{"formula": "lanthanum tungsten oxide (La2WO6)", "sg": "Pmn2_1, #31", "case": "-2.25% biaxial strain in the (001) plane", "xc": "DFT-r2SCAN", "lowest zone-center optical phonon frequency (negative if imaginary) [cm⁻¹]": 39.62, "average high-frequency dielectric constant": 4.352, "isotropically averaged refractive index n(λ → ∞)": 2.086}
{"formula": "AgNCO", "sg": "Cmcm, #63", "case": "at 4 GPa", "xc": "r²SCAN+D3(BJ)", "volume [Å³/atom]": 12.8}
{"formula": "Ni-Co-Al compound NiCoAl4", "sg": "P3m1, #156", "xc": "DFT-PBEsol", "remark": "doubtful", "density of states N(E) averaged over approximately EF ± 0.2 eV [states/eV per atom]": 0.483}
{"formula": "SeBr3", "sg": "Cm, #8", "case": "at 3 GPa", "xc": "rev-vdW-DF2", "calculated band gap [eV]": 1.26}
{"formula": "spinel GeFe2O4", "case": "-2% biaxial strain in the (111) plane", "xc": "DFT-PBEsol", "density of states N(E) averaged over approximately EF ± 0.4 eV [states/eV per atom]": 0.447, "spin polarization around the Fermi energy [%]": -98.93, "largest local magnetic moment (spin contribution) [μ_B]": 3.604, "energy difference ΔE with respect to the unstrained lattice [meV atom⁻¹]": 5.725, "⟨σ∥⟩ (tension positive) [GPa]": -4.414, "measured": "GeFe2O4 (Fd-3m): ordered moment = 4.05 μB (for Fe, the largest amplitude of a modulated moment, at 1.8 K, by neutron diffraction, on a powder)"}
{"formula": "W-Mo compound WMo6", "sg": "I4/mmm, #139", "xc": "EAM (force field)", "Hill-averaged shear modulus GH [GPa]": 127.5, "VRH-averaged elastic modulus E [GPa]": 331.4, "elastic stiffness c11 [GPa]": 465.9, "elastic stiffness c12 [GPa]": 181.2, "elastic stiffness c13 [GPa]": 181.4, "elastic stiffness c33 [GPa]": 466.1}
{"formula": "Ta-W-Cr compound TaW4Cr4", "sg": "I4/mmm, #139", "xc": "DFT-r2SCAN", "enthalpy of formation [eV atom⁻¹]": 0.15}
{"formula": "yttrium molybdenum selenide (Y5Mo2Se12)", "sg": "C2/m, #12", "xc": "DFT-PBEsol", "volume [Å³/atom]": 25.2}
{"formula": "SiO2", "sg": "I4/m, #87", "xc": "DFT-HSE06", "calculated band gap [eV]": 8.49, "measured": "SiO2 (amorphous, fused silica): band gap = 8.9 eV"}
{"formula": "hafnium vanadium nitride (HfV2N)", "sg": "Cmmm, #65", "case": "on the lattice of HfTi2N", "xc": "PBEsol+DMFT", "highest long-lived on-site d-electron moment in the paramagnetic (PM) phase [μ_B]": 0.503, "maximum equal-time d-shell moment [μ_B]": 1.943, "mass enhancement factor": 1.513}
{"formula": "niobium sulfide (NbS2)", "sg": "R-3m, #166", "case": "+1.2% biaxial strain in the (0001) plane", "xc": "r²SCAN+D3(BJ)", "volume [Å³/atom]": 20.2}
{"formula": "Au-Ag-In compound Au3AgIn5", "sg": "I-4m2, #119", "xc": "PET-OMat-S (machine-learned potential)", "enthalpy of formation [eV atom⁻¹]": -0.21}